Calculated properties

HSE06 run on KBC5 in Amm2, #38 finished: calculated band gap = 0.0 eV
HSE06 run on calcium titanium nitride (CaTiN2) in I-42d, #122 finished: calculated band gap = 3.8 eV
DD-RSH-CAM with spin-orbit coupling run on cubic YOF in F-43m, #216 finished: calculated band gap = 9.4 eV; vs experiment: YOF (R-3m): band gap 7.2 eV (powder)
r²SCAN+rVV10 run on Sn2GeTe3 in Cmc21, #36 finished: calculated band gap = 0.5 eV
r2SCAN run on Be3Al5B4 in P-43m finished: calculated band gap = 0.0 eV
HSE06 run on lithium titanium rhodium silicide (LiTiRhSi) in F-43m, #216 finished: calculated band gap = 1.8 eV
HSE06 run on TiMoRuTe in P4/nmm finished: calculated band gap = 0.0 eV
r²SCAN+U run on Cu3GeO4 in C2/m finished: calculated band gap = 1.3 eV
HSE06 run on ordered Mg0.25Cd0.75Sb2 in C222, #21 finished: calculated band gap = 0.7 eV
DD-r²SCANH with spin-orbit coupling run on lithium niobium oxide (Li5NbO5) in C2/m, #12 finished: calculated band gap = 6.0 eV
HSE06 run on 1T-PtS2 finished: calculated band gap = 1.2 eV; vs experiment: band gap 0.95 eV
HSE06 run on PtGe2P2 in P21/c, #14 finished: calculated band gap = 0.0 eV